r2SCAN+SOC run on HfMoSi [P6̄2m, No. 189], (101̄0) facet, 6.1-Å-thick slab finished: DOS near EF (about ±0.2 eV) = 0.878 states/eV per atom
mBEEF run on Nb8V2Mo, (100) film, about 8 Å thick (on the ordered crystal's own axes), with W for the outermost V (remark: doubtful) finished: DOS near EF (about ±0.2 eV) = 0.932 states/eV per atom
DFT-PBEsol run on TiVC₂, (11-20) film, ca. 7 Å thick, in the ordered crystal's own setting finished: DOS near EF (about ±0.2 eV) = 0.552 states/eV per atom, spin polarisation near the Fermi level = 40.30 %, largest atomic spin magnetic moment = 0.653 μ_B
DFT-PBEsol run on BaTaSe₃ [P6₃/mmc, No. 194], (101̄0) facet, 6.1-Å-thick slab finished: DOS near EF (about ±0.2 eV) = 0.451 states/eV per atom
DFT-HSE06 run on Hf₄CN₃ [P4/mmm, No. 123], (1 1 0) facet, 4.5-Å-thick slab (remark: doubtful) finished: DOS near EF (about ±0.2 eV) = 0.391 states/eV per atom
DFT-HSE06 run on Zr₃Se, (110) film, with a thickness of about 8 Å finished: DOS near EF (about ±0.2 eV) = 0.699 states/eV per atom
DFT (LDA) run on LaGa₃Al [I4mm, No. 107], (1 0 0) facet, 9.0-Å-thick slab finished: DOS near EF (about ±0.2 eV) = 0.314 states/eV per atom
DFT-HSE06 run on FeZn [P4/mmm, No. 123], (1 1 0) facet, 5.4-Å-thick slab (remark: doubtful: the cells may be in different spin or electronic states, so their differences needn't come from the stated change) finished: DOS near EF (about ±0.2 eV) = 0.228 states/eV per atom, spin polarisation near the Fermi level = 3.59 %, largest atomic spin magnetic moment = 3.213 μ_B
DFT-HSE06 run on Sc₄NiCu₂Ga [R3̄m, No. 166], (112̄0) facet, 6.8-Å-thick slab finished: DOS near EF (about ±0.2 eV) = 0.548 states/eV per atom
DFT (LDA) run on Hf₂Se₃ [P2₁/m, No. 11] finished: DOS near EF (about ±0.2 eV) = 0.315 states/eV per atom
MS-PBEl run on LaYAgAl [F4̄3m, No. 216], (1 1 0) facet, 10.4-Å-thick slab finished: DOS near EF (about ±0.2 eV) = 0.903 states/eV per atom
DFT (LDA) run on Sc₅GeTe₄ [I4/m, No. 87], (1 0 0) facet, 9.1-Å-thick slab finished: DOS near EF (about ±0.2 eV) = 0.665 states/eV per atom
DFT (LDA) run on Fe₄Al₃, (001) film, ~10 Å slab cut parallel to {100} of the cubic parent structure, with In occupying the outermost Al sites finished: DOS near EF (about ±0.2 eV) = 0.946 states/eV per atom, spin polarisation near the Fermi level = -12.35 %, largest atomic spin magnetic moment = 2.143 μ_B
r2SCAN+D3(BJ) run on vanadium(II) oxide [P4/nmm, No. 129], (1 0 0) facet, 7.0-Å-thick slab finished: DOS near EF (about ±0.2 eV) = 0.683 states/eV per atom
MS-PBEl run on BaRh₂In₅, (010) film, ca. 8 Å thick, in the ordered crystal's own setting finished: DOS near EF (about ±0.2 eV) = 0.595 states/eV per atom
PBEsol+SOC run on U₂Pd₂In [P4/mbm, No. 127] finished: DOS near EF (about ±0.2 eV) = 2.403 states/eV per atom, largest atomic spin magnetic moment = 1.601 μ_B, maximum absolute local orbital moment = 2.160 μ_B; vs experimental value: ordered moment 1.6 μB (for U, 10 K, neutron diffraction)